LaAl2Si2 [P-3m1], (0001) biaxial strain, ε = +3%; HISS (remark: without LO-TO splitting); maximum zone-center phonon frequency (no LO-TO splitting) 356 1/cm
BaPd2Au4 [I4/mmm]; PBEsol (remark: without LO-TO splitting); maximum zone-center phonon frequency (no LO-TO splitting) 195 1/cm
sodium hexafluorostannate(IV) [P-31m]; PBEsol (remark: without LO-TO splitting); maximum zone-center phonon frequency (no LO-TO splitting) 550 1/cm
ZrVI6 [P-31m]; PET-OMat-S+D3(BJ) (machine-learned potential) (remark: not the ground state; without LO-TO splitting); maximum zone-center phonon frequency (no LO-TO splitting) 221 1/cm
Al2BP3 [I-4m2]; PBEsol (remark: without LO-TO splitting); maximum zone-center phonon frequency (no LO-TO splitting) 639 1/cm
K3LuBrCl5 [P1]; PBEsol (remark: without LO-TO splitting); maximum zone-center phonon frequency (no LO-TO splitting) 263 1/cm
Fe2GaV [Fm-3m]; HSE06 (remark: without LO-TO splitting); maximum zone-center phonon frequency (no LO-TO splitting) 331 1/cm
Pt2CuZn [Pmmm]; HSE06 (remark: without LO-TO splitting); maximum zone-center phonon frequency (no LO-TO splitting) 217 1/cm
Cd4SSe3 [R3m]; r²SCAN (remark: without LO-TO splitting); maximum zone-center phonon frequency (no LO-TO splitting) 274 1/cm
Cd5S3Te2 [I-4m2], -2.25% uniaxial strain along [001], other dimensions held; HSE06 (remark: without LO-TO splitting); maximum zone-center phonon frequency (no LO-TO splitting) 273 1/cm
In4Al3P6Bi [Cm]; PBEsol (remark: without LO-TO splitting); maximum zone-center phonon frequency (no LO-TO splitting) 426 1/cm
Sc3RuAg2 [P4/mmm], uniaxial strain ε = +2% along [001]; PET-OMat-S (machine-learned potential) (remark: without LO-TO splitting); maximum zone-center phonon frequency (no LO-TO splitting) 278 1/cm
In6P4SbAs [Cm]; PBEsol (remark: without LO-TO splitting); maximum zone-center phonon frequency (no LO-TO splitting) 318 1/cm
laitakarite (Bi4Se2S); BEEF-vdW (remark: without LO-TO splitting); maximum zone-center phonon frequency (no LO-TO splitting) 201 1/cm
caesium hexachloroantimonate [R-3], (0001) biaxial strain, ε = +1.2%; r2SCAN+D3(BJ)-ATM (remark: without LO-TO splitting); maximum zone-center phonon frequency (no LO-TO splitting) 324 1/cm
chalcopyrite silver gallium disulfide [I-42d], (110) biaxial strain, ε = -1.5%; HSE06 (remark: without LO-TO splitting); maximum zone-center phonon frequency (no LO-TO splitting) 371 1/cm [experiment: unstrained AgGaS2 (I-42d): highest zone-centre phonon 368 cm⁻¹ (a transverse E mode)]
InGaSe3 [P21/m]; rVV10 (remark: without LO-TO splitting); maximum zone-center phonon frequency (no LO-TO splitting) 253 1/cm
MgCd2S3 [Cmc2_1]; r²SCAN (remark: without LO-TO splitting); maximum zone-center phonon frequency (no LO-TO splitting) 341 1/cm
Ti3C [Immm]; PBEsol (remark: without LO-TO splitting); maximum zone-center phonon frequency (no LO-TO splitting) 693 1/cm
VCu3 [Fm-3m]; MACE-MPA-0 (machine-learned potential) (remark: without LO-TO splitting); maximum zone-center phonon frequency (no LO-TO splitting) 217 1/cm
N2Se3O [Cc]; r2SCAN+D3(BJ) (remark: without LO-TO splitting); maximum zone-center phonon frequency (no LO-TO splitting) 855 1/cm
chalcopyrite magnesium silicon arsenide, (001) biaxial strain, ε = -1.5%; HSE06 (remark: without LO-TO splitting); maximum zone-center phonon frequency (no LO-TO splitting) 403 1/cm
Co2LiSn [Fm-3m], at the lattice parameters of Co2FeSn; PET-OMat-S (machine-learned potential) (remark: without LO-TO splitting); maximum zone-center phonon frequency (no LO-TO splitting) 400 1/cm
Cd7Sn [Fm-3m]; MACE-MPA-0 (machine-learned potential) (remark: without LO-TO splitting); maximum zone-center phonon frequency (no LO-TO splitting) 118 1/cm
ScInSe2 [Amm2], at the lattice parameters of PrInSe2; SevenNet-0 (machine-learned potential) (remark: without LO-TO splitting); maximum zone-center phonon frequency (no LO-TO splitting) 172 1/cm
Zr2CoSi2 [C2/m]; PET-MAD-S 1.6 (machine-learned potential) (remark: without LO-TO splitting); maximum zone-center phonon frequency (no LO-TO splitting) 410 1/cm
platinum digermanide [Fm-3m]; PBEsol (remark: without LO-TO splitting); maximum zone-center phonon frequency (no LO-TO splitting) 173 1/cm
cobalt monosilicide [Immm], applied [010]–[001] shear of +3.38%; HSE06 (remark: without LO-TO splitting); maximum zone-center phonon frequency (no LO-TO splitting) 522 1/cm [experiment: unstrained CoSi (P213): highest zone-centre phonon 420 cm⁻¹ (single crystal, infrared reflectivity)]
Hf6CdAg5 [Cmm2]; PBEsol (remark: without LO-TO splitting); maximum zone-center phonon frequency (no LO-TO splitting) 171 1/cm
InGaSe2I2 [Cm], +1.5% biaxial strain in the (010) plane; rVV10 (remark: without LO-TO splitting); maximum zone-center phonon frequency (no LO-TO splitting) 239 1/cm
AgPbBr3 [Pm]; MACE-MPA-0 (machine-learned potential) (remark: without LO-TO splitting); maximum zone-center phonon frequency (no LO-TO splitting) 145 1/cm
Si3CGe2 [I-4m2]; PET-OMAD-S (machine-learned potential) (remark: without LO-TO splitting); maximum zone-center phonon frequency (no LO-TO splitting) 573 1/cm